Within GGA-PBEsol, Al$_{6}$AsP$_{2}$Sb$_{3}$ (space group C2/m) is found to have an enthalpy of formation of -0.15 eV/atom.
SrSbNO$_{2}$ (space group Ima2) was studied in mBEEF, where its enthalpy of formation equals -1.51 eV/atom.
TiRhP (space group F-43m) was studied in HSE (remark: doubtful: it includes the strain energy of another functional's geometry), where its enthalpy of formation equals -1.22 eV/atom.
Within AM05, BaPBiO6 (space group P312) is found to have an enthalpy of formation of -1.76 eV/atom.
Within OFR2, BaPdO$_{3}$ (space group P6$_{3}$mc) is found to have an enthalpy of formation of -1.63 eV/atom.
Within MS-PBEl, ordered Mg$_{0.5}$Cd$_{0.5}$S$_{0.75}$Te$_{0.25}$ (space group Cmmm) is found to have an enthalpy of formation of -0.78 eV/atom.
La$_{2}$CuZnSi$_{2}$ (space group P-6m2) was studied in r²SCAN, where its enthalpy of formation equals -0.69 eV/atom.
Experimentally, Au4Sc (I4/m) has a formation enthalpy of -286.5 kJ/mol (high-temperature direct synthesis calorimetry). Within PET-MAD-S 1.6 (machine-learned potential), Au$_{4}$Sc (space group I4/m) is found to have an enthalpy of formation of -0.57 eV/atom.
CsK$_{2}$Au$_{3}$Br$_{6}$ (space group C2/m) was studied in r²SCAN, where its enthalpy of formation equals -1.12 eV/atom.
W$_{2}$Ru$_{3}$Ag$_{3}$ (space group Amm2) was studied in r²SCAN, where its enthalpy of formation equals 0.47 eV/atom.
Within mBEEF, orthorhombic IrCoCu₂Al₄ (space group Cmm2) is found to have an enthalpy of formation of -0.61 eV/atom.
BePbSSe (space group R3m) was studied in r²SCAN, where its enthalpy of formation equals -0.61 eV/atom.